Crystal, Space group, System, Method, Remark, Result, measured
cubic O₃PbTi, -, -, GGA-PBEsol, -, wavenumber of the lowest-lying optical phonon at the Brillouin zone centre (negative if imaginary) -147.0 cm⁻¹, -
GaB3N2As2, Pmm2, -, PBE0@PBE, -, calculated E_gap 1.6 eV, -
B₈CrFe, "P2/m, monoclinic", +2.4% biaxial strain in the (001) plane, LAK, "doubtful: the average over energy may be far from the value at the Fermi level itself, and can even change the other way", density of states within about 0.2 eV of the Fermi energy 0.094 states/eV per atom, -
CaCH2O3Cl, C2/m, -1.5% biaxial strain in the (001) plane, r²SCAN, -, V/N 12 A^3/atom, unstrained CaCH2O3Cl (C2/m): volume = 11.88 Å³/atom (diffraction)